DFT results

When rhombohedral scandium aluminate in R3c is calculated with GGA-PBE, the formation energy per atom is -3.21 eV atom⁻¹.

When triclinic Sc3InGa4N8 in P1 is calculated with GGA-PBE (remark: doubtful: it includes the strain energy of another functional's geometry), the formation energy per atom is -0.82 eV atom⁻¹.

When monoclinic Zn8Se2Te5S in Pm is calculated with GGA-PBE, the formation energy per atom is -0.54 eV atom⁻¹.

We ran PET-OMat-S (machine-learned potential) on a 2D slab of monoclinic molybdenum ditelluride (1 layer) (remark: doubtful: it includes the strain energy of another functional's geometry) and found that its formation energy per atom is -0.26 eV atom⁻¹.

We ran LDA on B2 ScAg in Pm-3m (remark: doubtful: it includes the strain energy of another functional's geometry) and found that its formation energy per atom is -0.31 eV atom⁻¹. In the lab, it shows a formation enthalpy of -52.5 kJ/mol.

We ran PBEsol+D3(BJ) on γ-Ca3P2O8 and found that its formation energy per atom is -3.04 eV atom⁻¹. When Ca3P2O8 (phase not stated) is measured, the formation enthalpy is -986.2 kcal/mol, or -3.29 eV/atom (298 K).

When B3 aluminum arsenide is calculated with RPBE (remark: doubtful: it includes the strain energy of another functional's geometry), the formation energy per atom is -0.47 eV atom⁻¹. Experiment gives it a formation enthalpy of -120 kJ/mol.

We ran revPBE+D3(BJ) on CrB-type calcium monosilicide in Cmcm (remark: doubtful: it includes the strain energy of another functional's geometry) and found that its formation energy per atom is -0.60 eV atom⁻¹. Experimentally, it has a formation enthalpy of -99.2 kJ/mol, or -0.514 eV per atom (give or take 0.023, at 298 K, from vapour pressures by Knudsen effusion).

We ran GGA-PBEsol on cubic Ag4BrCl3 in Pm-3m (remark: doubtful: it includes the strain energy of another functional's geometry) and found that its formation energy per atom is -0.39 eV atom⁻¹.

When trigonal InAlN2 in P3m1 is calculated with MACE-MPA-0 (machine-learned potential), the formation energy per atom is -0.60 eV atom⁻¹.

We ran PET-OMat-S (machine-learned potential) on CsCl-type potassium chloride and found that its formation energy per atom is -2.03 eV atom⁻¹. Experimentally, KCl (Fm-3m) has a formation enthalpy of -438.5 kJ/mol (298 K).

When Nb2AlGa5 in Cmmm is calculated with GGA-PBE, the formation energy per atom is -0.31 eV atom⁻¹.